| crystal | space group | theory | result | observed |
|---|---|---|---|---|
| Co2C | Pnnm | PBEsol+DMFT | largest lasting magnetic moment of any d shell in the paramagnetic regime 0.195 μB; maximum instantaneous local moment of a d shell 1.446 μB; mass enhancement m*/m 1.489 | - |
| wurtzite InP | P63mc | GFN1-xTB (tight binding) | bulk modulus K 68 GPa | InP (F-43m): bulk modulus = 71 GPa (from measured elastic constants) |